DFT results

MnNiAl<sub>2</sub> [P4/mmm, no. 123] by LAK => total magnetic moment per atom 0.8 μB per atom; vs experimental value: Ni0.5Mn0.5Al (alloy, Pm-3m): saturation moment per atom 0.385 μB (4 K, vibrating sample magnetometry)
Fe<sub>2</sub>PtPdSiGe [P4mm, no. 99], 1 + 1 superlattice by GGA-PBEsol => total magnetic moment per atom 0.6 μB per atom
IrCo4 [I4/m] by WC => total magnetic moment per atom 1.0 μB per atom
GdAlGa [P6/mmm, no. 191], 1 + 1 superlattice by GGA-PBEsol => total magnetic moment per atom 2.4 μB per atom
ErIrGe<sub>3</sub> [I4mm, no. 107] by BEEF-vdW => total magnetic moment per atom 0.5 μB per atom
SrEuCa<sub>2</sub>Mg<sub>2</sub>P<sub>2</sub>As<sub>2</sub> [Cm, no. 8], 1 + 1 superlattice by HSE => total magnetic moment per atom 0.7 μB per atom
FeCoRuGe [R-3m, no. 166], 2 + 2 superlattice by HISS => total magnetic moment per atom 1.3 μB per atom; vs experimental value: FeCoRuGe (F-43m): saturation moment per atom 1.25 μB (5 K, isothermal magnetisation)
Hf<sub>4</sub>MnFe<sub>3</sub> [P4/mmm, no. 123] by BEEF-vdW => total magnetic moment per atom 0.0 μB per atom
LaCo [P6<sub>3</sub>/mmc, no. 194] by HSE (remark: doubtful) => total magnetic moment per atom 0.3 μB per atom
TaTiMn4B2 [C2/m], 2 + 2 superlattice by GGA-PBEsol => total magnetic moment per atom 0.1 μB per atom
Fe<sub>2</sub>Co<sub>2</sub>PtNi [P6mm, no. 183], 1 + 1 superlattice by GGA-PBEsol => total magnetic moment per atom 1.5 μB per atom
GdInO<sub>3</sub> [P-3m1, no. 164], 2 + 2 superlattice by TASK => total magnetic moment per atom 1.4 μB per atom
MnNi<sub>2</sub>Pd<sub>2</sub>Cu<sub>3</sub> [P4mm, no. 99], 1 + 1 superlattice by DFT-LDA => total magnetic moment per atom 0.4 μB per atom
CaIrO3 [Cmcm] by PBEsol+SOC => total magnetic moment per atom 0.0 μB per atom; vs experimental value: saturation moment per atom 0.008 μB (polycrystal, 5 K, SQUID magnetometry)
MnCdSe2 [P-3m1], 1 + 1 superlattice by HSEsol => total magnetic moment per atom 1.2 μB per atom
Heusler FeCo<sub>2</sub>Si by HSE => total magnetic moment per atom 1.5 μB per atom; vs experimental value: saturation moment per atom 1.492 μB (L2_1 Heusler, 5 K, SQUID magnetometry)